## CrSrSi2O7 (space group Cmcm)
PBE+U results
net moment: 0.00 μB per atom

## Sc3BN4 (space group Cmc21)
DFT-LDA results
volume: 11.0 Å³ per atom

## RhRu2Ni (space group P3m1)
PET-OMat-S (machine-learned potential) results
elastic constant C44: 92.08 GPa
Poisson's ratio (Hill average): 0.297
longitudinal speed of sound in a polycrystal: 5.975 km/s
transverse speed of sound in a polycrystal: 3.210 km/s
elastic Debye temperature: 451.1 K

## monoclinic Cr3Se4, ε = +2% along [010], all other strain components zero
MS2 results
net moment: 1.43 μB per atom

## MoW2N3 (space group P-6m2), uniaxial strain ∥ [1-100]: -3%
GGA-PBE results
density of states within about 0.2 eV of the Fermi level: 0.531 states/eV per atom
energy relative to the unstrained cell: 16.05 meV/atom
uniaxial stress, positive in tension: -17.32 GPa

## PdPtSi2 (space group Pmn2_1), biaxially strained by -0.8% in the (001) plane
PET-OMat-S (machine-learned potential) results
energy relative to the unstrained cell: 1.509 meV/atom
mean in-plane stress, positive in tension: -1.904 GPa

## NbN (space group Fm-3m), at 4.5 GPa
GGA-PBE results
volume: 10.6 Å³ per atom
experiment: NbN (Fm-3m) at ambient pressure: volume = 10.57 Å³/atom (diffraction)

## Co5Fe6V (space group Cmmm), shear strain of +4.5% between the [100] and [010] directions
GGA-PBE results
remark: doubtful
net moment: 1.91 μB per atom

## FeCr2CSn (space group P4/mmm)
revPBE results
net moment: 0.78 μB per atom

## MnP-type VAs, biaxially strained by +2% in the (010) plane
MACE-MPA-0 (machine-learned potential) results
volume: 15.6 Å³ per atom

## NbMoS4, two-dimensional crystal, in the unit cell of MoVS4
PW91 results
density of states within about 0.2 eV of the Fermi level: 0.609 states/eV per atom

## Al2InAs2Sb (space group Imm2), uniaxial strain ∥ [010]: -0.8%
HSE results
calculated band gap: 1.42 eV